CdMn2WO6 [R3, No. 146] by r2SCAN+U+rVV10 -> largest atomic moment 4.13 μB, magnetisation 0.00 T, lead of parallel spins over the best other order -25.8 meV per magnetic atom
Rb2CuPd2S4 [Pm] by r2SCAN+rVV10 -> largest atomic moment 0.36 μB, magnetisation 0.00 T, lead of parallel spins over the best other order -9.7 meV per magnetic atom
VPd5 [C2/m, No. 12] by r²SCAN -> largest atomic moment 1.84 μB, magnetisation 0.23 T, size of the spin polarisation at Fermi level 59 %, lead of parallel spins over the best other order 33 meV per magnetic atom
CoPd5Pb2Bi2Se4 [P1, No. 1] by r²SCAN (remark: the magnetic order is undecided) -> largest atomic moment 1.69 μB, magnetisation 0.06 T, size of the spin polarisation at Fermi level 19 %, lead of parallel spins over the best other order 0.0 meV per magnetic atom
Mn2GeTaSe6 [R-3m, No. 166] by r2SCAN+rVV10 (remark: the magnetic order is undecided) -> largest atomic moment 3.44 μB, magnetisation 0.36 T, size of the spin polarisation at Fermi level 52 %, lead of parallel spins over the best other order 1 meV per magnetic atom
NiGeRuO5 [Pnma, No. 62] by r2SCAN+U -> largest atomic moment 1.69 μB, magnetisation 0.00 T, lead of parallel spins over the best other order -47 meV per magnetic atom
Cr2SnTe5 [P21/m] by r2SCAN+rVV10 (remark: the magnetic order is undecided) -> largest atomic moment 3.13 μB, magnetisation 0.00 T, size of the spin polarisation at Fermi level 0.00 %, lead of parallel spins over the best other order -3 meV per magnetic atom
Mn3Ru3GaGe [P-6m2] by r²SCAN -> largest atomic moment 3.64 μB, magnetisation 0.00 T, size of the spin polarisation at Fermi level 0.00 %, lead of parallel spins over the best other order -129.3 meV per magnetic atom
LiMn2O4 [P41, No. 76] by r2SCAN+U -> largest atomic moment 3.33 μB, magnetisation 0.00 T, lead of parallel spins over the best other order -13.8 meV per magnetic atom
Y3Fe4Ge2Si4 [Cmmm, No. 65] by r²SCAN (remark: the magnetic order is undecided) -> largest atomic moment 2.09 μB, magnetisation 0.00 T, size of the spin polarisation at Fermi level 0.00 %, lead of parallel spins over the best other order -1 meV per magnetic atom
Ti2VCN2 [I4/mmm] by r²SCAN -> largest atomic moment 0.67 μB, magnetisation 0.00 T, size of the spin polarisation at Fermi level 0.00 %, lead of parallel spins over the best other order -26 meV per magnetic atom
Fe3Ga [Pm-3n, No. 223] by r²SCAN -> largest atomic moment 2.70 μB, magnetisation 1.79 T, size of the spin polarisation at Fermi level 29 %, lead of parallel spins over the best other order 166 meV per magnetic atom; vs measured: Fe3Ga (Fm-3m): ordered moment 1.7 μB (for Fe)
BaNi2Fe2N4 [Cmmm, No. 65] by r²SCAN -> largest atomic moment 1.97 μB, magnetisation 0.00 T, size of the spin polarisation at Fermi level 0.00 %, lead of parallel spins over the best other order -141 meV per magnetic atom
Ti2MnIn [Fm-3m, No. 225] by r²SCAN -> largest atomic moment 3.34 μB, magnetisation 0.16 T, size of the spin polarisation at Fermi level 62 %, lead of parallel spins over the best other order 111 meV per magnetic atom
DyNiPtO4 [P2, No. 3] by r2SCAN+U (remark: 4f moments left out) -> largest atomic moment 1.68 μB, magnetisation 0.40 T, lead of parallel spins over the best other order 2 meV per magnetic atom
Fe2AlC [P63/mmc, No. 194] by r²SCAN -> largest atomic moment 1.61 μB, magnetisation 0.00 T, size of the spin polarisation at Fermi level 0.00 %, lead of parallel spins over the best other order -58 meV per magnetic atom
Cu2FeGaRh2O7 [R3m, No. 160] by r2SCAN+U (remark: the magnetic order is undecided) -> largest atomic moment 3.62 μB, magnetisation 0.00 T
Fe4Ge3 [P21/m, No. 11] by r²SCAN -> largest atomic moment 2.57 μB, magnetisation 0.00 T, size of the spin polarisation at Fermi level 0.00 %, lead of parallel spins over the best other order -9 meV per magnetic atom
Co2Ti3N3 [I4/mmm, No. 139] by r²SCAN -> largest atomic moment 1.78 μB, magnetisation 0.49 T, size of the spin polarisation at Fermi level 15 %, lead of parallel spins over the best other order 8 meV per magnetic atom
LuCoC [P4/nmm, No. 129] by r²SCAN -> largest atomic moment 1.92 μB, magnetisation 0.63 T, size of the spin polarisation at Fermi level 9 %, lead of parallel spins over the best other order 21 meV per magnetic atom
Mg2MnRuN4 [P21/m, No. 11] by r²SCAN -> largest atomic moment 2.61 μB, lead of parallel spins over the best other order -5 meV per magnetic atom
KFePdF6 [I4/mmm] by r2SCAN+U -> largest atomic moment 4.02 μB, magnetisation 0.00 T, lead of parallel spins over the best other order -212 meV per magnetic atom
La2FeNiSi2 [P4/nmm] by r²SCAN -> largest atomic moment 2.35 μB, magnetisation 0.00 T, size of the spin polarisation at Fermi level 0.00 %, lead of parallel spins over the best other order -124 meV per magnetic atom
K3Na2Sr3Nb4Mo4O24 [P-43m, No. 215] by r²SCAN -> largest atomic moment 0.56 μB, magnetisation 0.00 T, size of the spin polarisation at Fermi level 0.00 %, lead of parallel spins over the best other order -34 meV per magnetic atom